Formula; Symmetry; observed; Method; Theoretical VBM–CBM gap [eV]
β-Ba2TiO4; -; -; DD-RSH-CAM with spin-orbit coupling; 7.2
ZnBeSe2; I-42d; -; HSE06; 3.6
spinel Hf3N4; -; Hf3N4 (I-43d): band gap 1.8 eV (at an unstated temperature, by x-ray absorption and emission); HSE06; 1.9
Mg3ZnIn8S16; #10; -; HSE06; 1.9
CoSbS; #198; CoSbS (phase not stated): band gap 0.69 eV (from high-temperature resistivity, resistivity Arrhenius fit); r2SCAN; 0.8
MgBeC; #129; -; HSE06; 2.2
LaYO2(CN2); P21/c; -; HSE06; 4.5
Li3Ni2; #166; -; r2SCAN; 0.0
SrPd3O4; #223; band gap 0.22 eV (cubic NaPt3O4-type, ceramic, transport measurements); HSE06; 0.3
NaBaLaWO6; #7; -; HSE06; 4.8
AgTa3V2O13; #8; -; HSE06; 3.6
Cs3RbTlAl3S8; #2; -; HSE06; 2.7
Ba2ZnO3; #71; -; HSE06; 2.1
InGaTeSe; #62; -; HSE06; 1.5
K3SnPo3; #14; -; DD-r2SCANH with spin-orbit coupling; 1.5
PbY6Ge2S14; #143; -; r2SCAN; 1.6
(As4SeS2)(As4S3); #1; -; HSE06; 2.7
NaInN; #194; -; HSE06; 0.0
ScIr3B; #221; -; r2SCAN; 0.0
Sc2ZrC2; #166; -; r2SCAN+rVV10; 0.0
Ca2SeS; #194; -; HSE06; 3.0
Ba6Pd5; #148; -; r2SCAN; 0.0
3C-SiC; -; band gap 2.3 eV; DD-RSH-CAM; 2.5
YZnAsS; R3m; -; HSE06+D3; 0.6